First-principles data

crystal & symmetry & case & functional & remark & result & experiment \\
\hline
Fe2CoPd3 & P4/mmm & (101) surface, 10.3 Å film & vdW-DF-cx & - & work function 4.30 eV & - \\
CuPt$_4$Ni$_4$ & No. 139 & - & SOGGA & - & density of states within about 0.4 eV of the Fermi level 1.503 states/eV per atom; spin polarisation near the Fermi level -42.15 %; largest spin moment on one atom 0.677 μB & - \\
In$_3$Cu$_2$Y$_3$ & No. 189 & (10$\bar{1}$0) surface, 6.5 Å thick layer & HSE06 & - & calculated band gap 0.00 eV & - \\
HgMgTe$_2$ & No. 115 & neutral mercury vacancy, 32-atom simulation cell, with respect to the elemental phases & GGA-PBEsol & doubtful & formation energy 1.99 eV & - \\
Mn$_4$PtPd$_2$Co$_2$ & No. 12 & - & MACE-MPA-0 (machine-learned potential) & - & bulk modulus 125 GPa & - \\
GaIr$_2$Ti & No. 139 & - & r²SCAN+SOC & - & density of states within about 0.4 eV of the Fermi level 0.264 states/eV per atom & - \\
AgNiCo$_2$ & No. 139 & (100) surface, 5.4 Å thick layer & HSE06 & - & calculated band gap 0.00 eV & - \\
RuNb$_4$ & No. 166 & - & GGA-PBEsol & - & density of states within about 0.4 eV of the Fermi level 0.671 states/eV per atom & - \\
CuLaBaS$_2$Se & No. 63 & neutral antisite selenium on the sulfur sublattice, 36-atom simulation cell, with respect to the elemental phases & r²SCAN & - & formation energy 0.26 eV & - \\
AgPd$_5$P & No. 123 & cadmium at the silver position, on 1 of 4 sublattice sites & rMS-RPBEl & - & density of states within about 0.4 eV of the Fermi level 0.552 states/eV per atom & - \\
β-GaSe & No. 194 & bismuth at the selenium position, on 1 of 16 sublattice sites & rVV10 & doubtful & net spin moment of the cell 0.312 μB; largest spin moment on one atom 0.077 μB & - \\
Ga$_4$IrRu$_2$Sr & No. 166 & neutral antisite ruthenium on the strontium sublattice, 32-atom simulation cell, with respect to the elemental phases & r²SCAN & - & formation energy 3.85 eV & - \\
InSnSb & P3m1 & (11-20) surface, 6.4 Å film & GGA-PBEsol & - & density of states within about 0.2 eV of the Fermi level 0.358 states/eV per atom & - \\
Co$_4$Zr$_3$Ge$_2$Si$_2$ & No. 71 & neutral antisite cobalt on the germanium sublattice, calculated in a cell of 33 atoms & optB88-vdW & - & density of states within about 0.4 eV of the Fermi level 0.789 states/eV per atom & - \\
LiCO2 & P21/c & - & HSE06 & - & calculated widest gap near the Fermi level 5.692 eV; calculated gap between filled and empty levels 5.692 eV & - \\
Cu$_5$S$_4$ & No. 121 & neutral copper vacancy (site 2 of 3), in the copper-rich limit, using a cell of 36 atoms & GGA-PBEsol & - & formation energy 1.35 eV & - \\
InLa$_2$Ge & No. 38 & - & r²SCAN & - & volume 30.0 Å³ per atom & - \\
ζ-Sn$_3$Cu$_{10}$ & No. 176 & germanium at the tin position, on 1 of 6 sublattice sites & r²SCAN & - & lattice constant a 7.256 Å; lattice constant c 7.808 Å; mean distance from the doped site to its 13 nearest neighbours 2.711 Å; change in volume per atom -1.528 % & - \\
GaAlNP & P3m1 & (11-20) surface, 7.0 Å film & WC & - & ionization potential 5.22 eV & - \\
Hg$_3$S$_2$Se & No. 9 & gallium at the mercury position (site 1 of 3), on 1 of 18 sublattice sites & r²SCAN & - & lattice constant a 7.351 Å; lattice constant b 12.73 Å; lattice constant c 7.348 Å; mean distance from the doped site to its 4 nearest neighbours 2.354 Å; change in volume per atom -0.551 % & - \\
Ni$_4$PdSc & No. 216 & neutral antisite nickel on the palladium sublattice, 24-atom simulation cell, with respect to the elemental phases & HSE06 & doubtful: it includes the strain energy of another functional's geometry & formation energy 1.08 eV & - \\
Al$_4$InAs$_3$Sb$_2$ & No. 5 & - & MVS & - & mean electron effective mass 0.34 electron masses & - \\
hexagonal Li3Sb & P63/mmc & - & r²SCAN & - & volume 19.6 Å³ per atom & volume 19.88 Å³/atom (diffraction) \\
Zr$_2$S$_3$Se & No. 12 & atomically thin sheet, number of layers: 1 & HSE06+D3 & - & calculated smallest direct gap 1.720 eV & - \\
GaB$_4$P$_5$ & No. 44 & germanium at the boron position (site 1 of 2), on 1 of 12 sublattice sites & r²SCAN+rVV10 & - & substitution energy 2.15 eV & - \\
ZrAl$_2$O$_5$ & No. 63 & - & GGA-PBEsol & - & formation energy -3.16 eV per atom & - \\
PdRh$_2$Ti$_3$ & No. 123 & - & r²SCAN+rVV10 & - & formation energy -0.70 eV per atom & - \\
NbYO$_4$ & No. 141 & - & SevenNet-0 (machine-learned potential) & - & volume 15.2 Å³ per atom & NbYO4 (C2/c): volume 12.36 Å³/atom (diffraction) \\
Al$_4$CuAgNi & No. 6 & - & r²SCAN & doubtful: it includes the strain energy of another functional's geometry & energy of mixing from Ag2CuAl4 and Ni2CuAl4 in the R3m structure 33.97 meV/atom & - \\
Sb$_2$AsTeSe & No. 12 & - & MACE-MPA-0 (machine-learned potential) & doubtful: it includes the strain energy of another functional's geometry & formation energy -0.10 eV per atom & - \\
Zn$_4$AgSr$_5$ & No. 123 & (110) surface, 10.7 Å thick layer & GGA-PBEsol & - & surface energy 0.59 J/m² & - \\
InYBa$_2$Se$_5$ & No. 4 & tellurium at the selenium position (next to 1 Y), on 1 of 20 sublattice sites & HSE06 & - & calculated widest gap near the Fermi level 1.935 eV; calculated gap between filled and empty levels 1.935 eV & undoped InYBa2Se5 (Cmc21): band gap 2.31 eV (powder, diffuse reflectance) \\